Formula & Symmetry & Case & Method & Average volume per atom [A^3/atom] & experimental value \\
\hline
PtCoB$_2$ & P2$_1$/m, no. 11 & - & PBE & 9.5 & - \\
Ba$_3$Fe$_2$Mn$_3$O$_{12}$ & P$\bar{6}$2m, no. 189 & - & PBE+U & 15.3 & - \\
α-disodium disulfide & - & under 2 GPa pressure & PBE & 21.4 & NaS (R-3m) at ambient pressure: volume = 26.23 Å³/atom (diffraction) \\
tetragonal lanthanum orthovanadate & I4$_1$/amd, no. 141 & (100) in-plane biaxial strain of -1% & PET-OMat-S (machine-learned potential) & 15.4 & unstrained LaVO4 (P21/c): volume = 13.90 Å³/atom (293 K, diffraction) \\